DFT results

N12 predicts that Cu1 Ga1 Hg2 Se4 (I4̄2m) has an average volume per atom of 25.4 Å³ per atom.
r²SCAN predicts that Mg1 Pt1 Sc1 (Cmcm) (-4.5% equibiaxial strain in (001), other strain components zero) has a lowest zone-center optical phonon frequency (negative if imaginary) of 72.38 1/cm.
WC predicts that Be1 Mg1 Se2 (P4̄m2) has a calculated direct band gap of 2.689 eV.
r²SCAN predicts that As1 Cu1 Sn1 Te1 (R3m) has a density of electronic states g(E) within roughly 0.2 eV on either side of the Fermi level of 0.190 states/eV per atom and an average band velocity magnitude at EF of 4.350 10⁵ m/s.
PBEsol gives rutile tin dioxide an average volume per atom of 12.2 Å³ per atom. In the lab, it shows a volume of 11.92 Å³/atom (diffraction).
PBEsol predicts that Hf1 Pt5 (P2/m) has a density of electronic states g(E) within roughly 0.4 eV on either side of the Fermi level of 0.734 states/eV per atom and a highest zone-center phonon frequency of the computed cell of 183.0 1/cm.
r²SCAN predicts that ordered In₀.₈Al₀.₂As (Imm2) has an average volume per atom of 27.2 Å³ per atom.
SOGGA gives TiTaNbAl (F-43m) a bulk modulus K of 165 GPa.